HSE06 gives rhombohedral Au<sub>3</sub>K<sub>4</sub>I (R-3m) a computed E<sub>g</sub> (direct) of 2.34 eV, a computed band-gap energy (incl. SOC) of 1.15 eV and a computed E<sub>g</sub>^dir (with SOC) of 2.18 eV. HSE06 predicts that tetragonal TmGdLi<sub>2</sub>F<sub>8</sub> (I-4) (remark: 4f levels left out) has a computed E<sub>g</sub> (direct) of 10.14 eV. HSE06 predicts that monoclinic ordered Rb<sub>0.5</sub>K<sub>0.5</sub>O<sub>3</sub> (C2/m) has a computed E<sub>g</sub> (direct) of 1.40 eV. HSE06 gives BaSrS2 (R3m) a computed E<sub>g</sub> (direct) of 3.74 eV and a computed band-gap energy (incl. SOC) of 3.31 eV. GW (G0W0@r2SCAN) predicts that rhombohedral ZnBa<sub>2</sub>TeO<sub>6</sub> (R-3m) has a computed E<sub>g</sub> (direct) of 4.50 eV, a quasiparticle renormalization factor Z at the VBM of 0.77, a quasi-particle pole strength at the conduction band bottom of 0.83 and a computed E<sub>g</sub>^dir (with SOC) of 4.50 eV. HSE06 predicts that rhombohedral In<sub>2</sub>HoCsBr<sub>6</sub> (R3) (remark: 4f levels left out) has a computed E<sub>g</sub> (direct) of 4.08 eV. r2SCAN+rVV10 gives triclinic C<sub>6</sub>H<sub>16</sub>CoN<sub>10</sub>O<sub>8</sub> (P-1) a computed E<sub>g</sub> (direct) of 1.92 eV. Experiment gives ZnAgPS4 (Pna21) a band gap of 2.76 eV (powder, optical gap). Experiment gives ZnAgPS4 (Pna21) an optical gap of 2.76 eV (at an unstated temperature). HSE06 gives tetragonal ZnAgPS<sub>4</sub> (I-4) a computed E<sub>g</sub> (direct) of 3.68 eV and a computed band-gap energy (incl. SOC) of 3.55 eV. GW (G0W0@r2SCAN) gives KCuO2 (Cmcm) a computed E<sub>g</sub> (direct) of 3.67 eV, a quasiparticle renormalization factor Z at the VBM of 0.69, a quasi-particle pole strength at the conduction band bottom of 0.71, a computed band-gap energy (incl. SOC) of 3.27 eV and a computed E<sub>g</sub>^dir (with SOC) of 3.67 eV. HSE06 predicts that orthorhombic ZrCuRbSe<sub>2</sub>S (Cmcm) has a computed E<sub>g</sub> (direct) of 1.19 eV and a computed band-gap energy (incl. SOC) of 1.18 eV. HSE06 gives trigonal ZrK<sub>2</sub>As<sub>2</sub>S<sub>6</sub> (P-3) a computed E<sub>g</sub> (direct) of 2.68 eV and a computed band-gap energy (incl. SOC) of 2.57 eV. HSE06 gives orthorhombic BiAg<sub>2</sub>SbS<sub>4</sub> (Imma) a computed E<sub>g</sub> (direct) of 1.88 eV, a computed band-gap energy (incl. SOC) of 0.76 eV and a computed E<sub>g</sub>^dir (with SOC) of 1.65 eV. HSE06 gives monoclinic As<sub>6</sub>O<sub>13</sub> (P2<sub>1</sub>/m) a computed E<sub>g</sub> (direct) of 3.04 eV and a computed band-gap energy (incl. SOC) of 2.94 eV. HSE06 gives tetragonal Li<sub>12</sub>Na<sub>3</sub>RbSi<sub>4</sub>O<sub>16</sub> (I4/m) a computed E<sub>g</sub> (direct) of 6.69 eV and a computed band-gap energy (incl. SOC) of 6.59 eV. Experimentally, Ag2O (Pn-3m) has a band gap of 1.46 eV and a band gap of 1.4 eV (direct, approximate). HSE06 predicts that cubic Ag<sub>2</sub>O has a computed E<sub>g</sub> (direct) of 1.14 eV, a computed band-gap energy (incl. SOC) of 0.99 eV and a computed E<sub>g</sub>^dir (with SOC) of 0.99 eV. HSE06 gives rhombohedral Ag<sub>3</sub>SbTe<sub>3</sub> (R-3) a computed E<sub>g</sub> (direct) of 1.14 eV, a computed band-gap energy (incl. SOC) of 0.84 eV and a computed E<sub>g</sub>^dir (with SOC) of 1.09 eV. HSE06 gives monoclinic RuPtSr<sub>2</sub>O<sub>6</sub> (C2/m) a computed E<sub>g</sub> (direct) of 0.80 eV. HSE06 gives orthorhombic TaS<sub>2</sub>Br (Cmcm) a computed E<sub>g</sub> (direct) of 1.12 eV, a computed band-gap energy (incl. SOC) of 1.12 eV and a computed E<sub>g</sub>^dir (with SOC) of 1.12 eV. HSE06 gives pyrochlore Ru<sub>2</sub>Ho<sub>2</sub>O<sub>7</sub> (remark: 4f levels left out) a computed E<sub>g</sub> (direct) of 1.77 eV. HSE06 gives tetragonal PdCs<sub>3</sub>Cl<sub>5</sub> (P4/mbm) a computed E<sub>g</sub> (direct) of 3.51 eV and a computed band-gap energy (incl. SOC) of 3.41 eV. r2SCAN+rVV10 predicts that CsSrSbSe4 (P21/m) has a computed E<sub>g</sub> (direct) of 1.68 eV and a computed band-gap energy (incl. SOC) of 1.60 eV. HSE06 gives cubic Au<sub>3</sub>TaPo<sub>4</sub> (P-43m) a computed E<sub>g</sub> (direct) of 1.21 eV, a computed band-gap energy (incl. SOC) of 0.70 eV and a computed E<sub>g</sub>^dir (with SOC) of 1.21 eV. HSE06 gives trigonal Au<sub>3</sub>FrSe<sub>2</sub> (P-3m1) a computed E<sub>g</sub> (direct) of 2.77 eV, a computed band-gap energy (incl. SOC) of 2.41 eV and a computed E<sub>g</sub>^dir (with SOC) of 2.47 eV. HSE06 predicts that KLiHgSe2 (C2/m) has a computed E<sub>g</sub> (direct) of 1.62 eV, a computed band-gap energy (incl. SOC) of 1.53 eV and a computed E<sub>g</sub>^dir (with SOC) of 1.53 eV. HSE06 predicts that monoclinic PaPbF<sub>7</sub> (P2<sub>1</sub>/m) has a computed E<sub>g</sub> (direct) of 5.28 eV, a computed band-gap energy (incl. SOC) of 5.06 eV and a computed E<sub>g</sub>^dir (with SOC) of 5.06 eV. HSE06 gives monoclinic SnNpNa<sub>2</sub>O<sub>6</sub> (P2<sub>1</sub>/c) a computed E<sub>g</sub> (direct) of 3.49 eV. HSE06 gives cubic Cd<sub>4</sub>Na<sub>3</sub>KF<sub>12</sub> (Im-3) a computed E<sub>g</sub> (direct) of 5.40 eV and a computed band-gap energy (incl. SOC) of 5.35 eV. Experiment gives TaInSr2O6 (P21/c) a band gap of 3.84 eV (powder, diffuse reflectance). GW (G0W0@r2SCAN) gives double perovskite TaInSr<sub>2</sub>O<sub>6</sub> a computed E<sub>g</sub> (direct) of 6.58 eV, a quasiparticle renormalization factor Z at the VBM of 0.77, a quasi-particle pole strength at the conduction band bottom of 0.82, a computed band-gap energy (incl. SOC) of 6.43 eV and a computed E<sub>g</sub>^dir (with SOC) of 6.52 eV. r2SCAN+rVV10 predicts that trigonal InPbTlCl<sub>6</sub> (P312) has a computed E<sub>g</sub> (direct) of 3.53 eV and a computed band-gap energy (incl. SOC) of 3.22 eV. HSE06 predicts that cubic CeLiCs<sub>2</sub>Br<sub>6</sub> (Fm-3m) has a computed E<sub>g</sub> (direct) of 4.80 eV. HSE06 predicts that trigonal SnPuLiCl<sub>6</sub> (P-31c) has a computed E<sub>g</sub> (direct) of 3.31 eV. HSE06 gives CsEuZnSe3 (Cmcm) a computed E<sub>g</sub> (direct) of 0.78 eV.